Simulation summary

| crystal | space group | measured | method | atomic volume [A^3/atom] |
|---|---|---|---|---|
| Al3AsSe6 | P31m | - | r2SCAN+rVV10 | 26 |
| TiSiSe | P4/nmm | - | PBEsol | 16 |
| MnTiN2 | Pna21 | - | r2SCAN | 12 |
| Y6Mg3O2N2Se6F2 | P-1 | - | r2SCAN+rVV10 | 19 |
| InN | F-43m | InN (P63mc): volume = 15.39 Å³/atom (diffraction) | HSE06 | 15 |
| ScCo2P2 | I4/mmm | - | r2SCAN | 13 |
| Ga2SiO5 | Pnma | - | r2SCAN | 11 |
| CaCd11Zn11BeO24 | P1 | - | B3LYP | 14 |